Computed values

According to GW (G0W0 from HSE06), trigonal barium magnesium bismuth hydride (BaMgBiH) [P3m1] has a theoretical max. energy gap near E_F of 2.317 eV and a theoretical E_gap (HOMO-LUMO) of 2.317 eV.

According to LC-ωPBE, the Br(S) defect (site 2 of 3) in monoclinic vanadium sulfide (V5S8) [C2/m] (1 in 16) has a theoretical max. energy gap near E_F of 5.208 eV, a theoretical E_gap (HOMO-LUMO) of 5.208 eV, a total magnetic moment per cell of 19 Bohr magnetons and a maximum site-projected spin moment of 1.923 Bohr magnetons.

At the DFT (r2SCAN) level, the N(O) defect (site 3 of 3) in triclinic copper titanium oxide (CuTiO3) [P-1] (1 in 18) shows a theoretical max. energy gap near E_F of 1.010 eV and a theoretical E_gap (HOMO-LUMO) of 0.432 eV.

At the DFT (PBEsol) level, the Se(I) defect in a sheet of GeI2La2 (1 in 14) shows a theoretical max. energy gap near E_F of 0.327 eV and a theoretical E_gap (HOMO-LUMO) of 0.000 eV.

At the DFT-LDA level, the neutral H(i) defect in trigonal rubidium scandium mercury bromide (RbScHgBr6) [P312] (27-atom cell) shows a theoretical max. energy gap near E_F of 1.727 eV and a theoretical E_gap (HOMO-LUMO) of 0.000 eV.

At the hybrid DFT (HSE06) level, the La(Y) defect (site 2 of 4) in orthorhombic ordered YSc0.75In0.25N2 [Imm2] (1 in 8) (remark: doubtful: the cell isn't fully relaxed) shows a theoretical max. energy gap near E_F of 1.489 eV and a theoretical E_gap (HOMO-LUMO) of 1.489 eV.

According to r²SCAN50, Mg substituting for Zn in ZnGa2O4 [Imma] (1 in 4) has a theoretical max. energy gap near E_F of 7.531 eV and a theoretical E_gap (HOMO-LUMO) of 7.531 eV.

Experimentally, BiFeO3 (R3c) has an ordered moment of 3.75 μB (R3c, for Fe). At the HSEsol level, rhombohedral BiFeO3 shows a theoretical max. energy gap near E_F of 3.393 eV, a theoretical E_gap (HOMO-LUMO) of 3.393 eV and a maximum site-projected spin moment of 4.037 Bohr magnetons.

According to DFT (r2SCAN), the Pb(Bi) defect in trigonal BiGeLiTe3 [P3m1] (1 in 4) has a theoretical max. energy gap near E_F of 1.120 eV and a theoretical E_gap (HOMO-LUMO) of 0.000 eV.

Experimentally, undoped GaO4Ta (P2/c) has a band gap of 4.61 eV (powder, diffuse reflectance). At the DD-r²SCANH level, the Ni(Ga) defect in wolframite-type GaO4Ta (25% Ni) (remark: doubtful: the run may have ended in a false, metastable or unconverged electronic or spin state) shows a theoretical max. energy gap near E_F of 3.651 eV, a theoretical E_gap (HOMO-LUMO) of 0.000 eV, a total magnetic moment per cell of 1 Bohr magnetons and a maximum site-projected spin moment of 1.349 Bohr magnetons.

Experiment gives MgMoO4 (C2/m) a band gap of 4.97 eV (single crystal, optical absorption edge). At the DSH level, orthorhombic magnesium molybdenum oxide (MgMoO4) [Cmcm] shows a theoretical max. energy gap near E_F of 7.535 eV and a theoretical E_gap (HOMO-LUMO) of 7.535 eV.

Measurements on SrTiO3 (perovskite) find a band gap of 3.2 eV (n-type anode, band-gap light photon energy). According to B3LYP, rhombohedral strontium titanium oxide (SrTiO3) [R-3c] has a theoretical max. energy gap near E_F of 3.699 eV and a theoretical E_gap (HOMO-LUMO) of 3.699 eV.

According to PBE0, the Ag(Sr) defect in rhombohedral Ba2O6SrTe [R-3] (1 in 4) has a theoretical max. energy gap near E_F of 3.296 eV, a total magnetic moment per cell of 1 Bohr magnetons and a maximum site-projected spin moment of 0.413 Bohr magnetons.

According to hybrid DFT (HSE06), the S(Se) defect in tetragonal AgCdCuSe4Sn [I-4] (1 in 20) has a theoretical max. energy gap near E_F of 0.722 eV and a theoretical E_gap (HOMO-LUMO) of 0.722 eV.

At the mBEEF level, tetragonal rubidium tin chloride (RbSn2Cl5) [I4/mcm] shows a theoretical max. energy gap near E_F of 3.316 eV and a theoretical E_gap (HOMO-LUMO) of 3.316 eV.

At the revPBE0 level, the neutral V(Al) defect (site 1 of 6) in monoclinic ordered Sc0.125Ga0.125Al0.75N [Pm] (32-atom cell) (remark: doubtful: the cell, or its vacuum, may be too small for this result) shows a theoretical max. energy gap near E_F of 2.590 eV, a theoretical E_gap (HOMO-LUMO) of 2.590 eV, a total magnetic moment per cell of 1 Bohr magnetons and a maximum site-projected spin moment of 0.542 Bohr magnetons.